Computed values

When barite-type calcium sulphate is calculated with DFT-r2SCAN, the enthalpy of formation is -2.35 eV per atom. Measurements on CaSO4 (Cmcm) find a formation enthalpy of -338.73 kcal/mol (single crystal, 298 K, insoluble form).

When monoclinic CoMnO₃(OH) (P2₁) is calculated with DFT-r2SCAN, the V/N is 7.8 Å³/atom.

We ran optB86b-vdW on KErTe2 (R-3m) (remark: 4f moments left out) and found that its magnetic moment is 0.00 μ_B/atom.

We ran DFT-PBEsol on hexagonal Pb₂HgF₆ (P-62c) (compare: mixture) and found that its PBEsol equilibrium volume is 14.43 Å³/atom and its E_form at the PBEsol level is -2.005 eV per atom.

When AgSbI4 (P2/m) is calculated with r2SCAN+rVV10, the ρ_calc is 5.55 g/cm3, the formation energy ΔE_cp relative to the most competing phases is 30 meV/atom and the cohesive energy E_c is 2.27 eV per atom.

We ran DFT-r2SCAN on orthorhombic FeRuO₃F₂ (Amm2) and found that its largest site-resolved magnetic moment is 3.78 Bohr magnetons, its saturation magnetization is 0.00 T, its absolute spin polarisation at the Fermi level is 0.0 % and its energetic preference for ferromagnetism over the lowest-lying alternative ordering is -125 meV per magnetic atom.

We ran DFT-r2SCAN on orthorhombic EuPdPt (Cmcm) and found that its enthalpy of formation is -0.88 eV per atom.

When monoclinic Li₂InAlS₄ (Pc) is calculated with r2SCAN+rVV10, the enthalpy of formation is -1.30 eV per atom.

When rhombohedral CsCrS₂ (R-3m) is calculated with DFT-r2SCAN, the V/N is 23.1 Å³/atom.

We ran DFT-r2SCAN on hexagonal MnNiGe (P-62m) and found that its ρ_calc is 7.78 g/cm3, its formation energy ΔE_cp relative to the most competing phases is -80 meV/atom, its cohesive energy E_c is 4.25 eV per atom and its electronic density of states at the Fermi level N(E_F) is 0.49 per eV per atom.

We ran DFT-PBE on CaCO3 (R32) and found that its enthalpy of formation is -2.25 eV per atom. In the lab, CaCO3 (R-3c) shows a formation enthalpy of -1211.3 kJ/mol (298 K).

We ran DFT-r2SCAN on rock-salt tin(II) selenide and found that its ρ_calc is 6.03 g/cm3, its formation energy ΔE_cp relative to the most competing phases is 45 meV/atom, its cohesive energy E_c is 3.30 eV per atom and its electronic density of states at the Fermi level N(E_F) is 0.01 per eV per atom. When SnSe (Pnma) is measured, the cohesive energy is 619 kJ/mol (heats of formation). When SnSe (orthorhombic, Pnma) is measured, the density is 6.18 g/cm³.

When triclinic Cs₃Zn₄Sb₅O₁₈ (P-1) is calculated with r2SCAN+rVV10, the enthalpy of formation is -1.69 eV per atom.

We ran DFT-r2SCAN on hexagonal WRe₂ (P6₃/mmc) (no spin) and found that its ρ_calc is 19.74 g/cm3, its cohesive energy E_c is 7.49 eV per atom and its electronic density of states at the Fermi level N(E_F) is 0.85 per eV per atom.

We ran DFT-PBE on cubic LiMgPtP (F-43m) and found that its ρ_calc is 7.34 g/cm3, its cohesive energy E_c is 3.60 eV per atom and its electronic density of states at the Fermi level N(E_F) is 0.13 per eV per atom.

We ran DFT-r2SCAN on trigonal Be₂BC (P-3m1) and found that its V/N is 6.6 Å³/atom.

When trigonal Sb₂Te₂Se (P-3m1) is calculated with DFT-HSE06, the calculated E_g (direct) is 0.45 eV. Measurements on Sb2Te2Se (alloy, R-3m) find a band gap of 0.24 eV (300 K, infrared transmission).

When RbOH·2H2O (I4mm) is calculated with r2SCAN+D3, the magnetic moment is 0.00 μ_B/atom.

We ran PBEsol+DMFT at 600 K with no U on the anions on orthorhombic Cu₂ZnO₃ (F222) (double counting: following, kelvin: 600) and found that its percentage of magnetic-ion-derived states at the poorer edge of the DMFT gap E_g, reported as 0 if E_g is zero or set by a wide band is 0.0 %.

When hexagonal YCuGe (P-6m2) is calculated with DFT-r2SCAN, the V/N is 19.4 Å³/atom.

We ran r2SCAN+U on hexagonal KMn(CO₃)F (P-6c2) and found that its largest site-resolved magnetic moment is 4.21 Bohr magnetons, its saturation magnetization is 0.00 T and its energetic preference for ferromagnetism over the lowest-lying alternative ordering is -14 meV per magnetic atom.

We ran r2SCAN+U+rVV10 on trigonal Cs₂LiVCl₆ (P-3m1) and found that its largest site-resolved magnetic moment is 1.74 Bohr magnetons, its saturation magnetization is 0.00 T and its energetic preference for ferromagnetism over the lowest-lying alternative ordering is -1 meV per magnetic atom.

When tetragonal Cs₂AgAuF₆ (I4/mmm) is calculated with DFT-HSE06, the calculated E_g (direct) is 1.24 eV.

When pirquitasite (silver zinc tin sulfide) (I-4) is calculated with DFT-r2SCAN, the enthalpy of formation is -0.50 eV per atom.